{"formula": "TlCu₃O₂", "sg": "P2", "xc": "PBEsol", "volume [Å³ per atom]": 16}
{"formula": "HfNiAg", "sg": "I4mm", "xc": "BEEF-vdW", "volume [Å³ per atom]": 17}
{"formula": "monoclinic AlNbO4", "sg": "C2/m", "case": "+1.5% uniaxial strain along [010]", "xc": "PBEsol", "volume [Å³ per atom]": 12}
{"formula": "Mg2OS", "sg": "Pmmn", "case": "+1.6% biaxial strain in the (001) plane", "xc": "r²SCAN", "volume [Å³ per atom]": 14}
{"formula": "Cs₂H₂STe", "sg": "Pm", "xc": "PBEsol", "volume [Å³ per atom]": 34}
{"formula": "HfZrMoRh", "sg": "P4mm", "case": "under 9 GPa", "xc": "mBEEF", "volume [Å³ per atom]": 17}
{"formula": "BaAg₂S₂", "sg": "P3̄m1", "xc": "WC", "volume [Å³ per atom]": 23, "experimental value": "volume = 23.97 Å³/atom (diffraction)"}
{"formula": "Li₂SiSSe₂", "sg": "Imm2", "xc": "LC-ωPBE", "volume [Å³ per atom]": 21}
{"formula": "titanium triselenide", "sg": "P2₁/m", "xc": "rVV10", "volume [Å³ per atom]": 22}
{"formula": "TiSn", "sg": "P6₃/mmc", "xc": "HSE06", "volume [Å³ per atom]": 22}
{"formula": "ordered Cs₀.₅Rb₁.₅KAs", "sg": "P3m1", "xc": "r²SCAN", "volume [Å³ per atom]": 42}
{"formula": "rock-salt ZnO", "sg": "Fm-3m", "case": "-1% uniaxial strain along [001]", "xc": "TPSS", "volume [Å³ per atom]": 10, "experimental value": "unstrained ZnO (P63mc): volume = 11.90 Å³/atom (293 K, diffraction)"}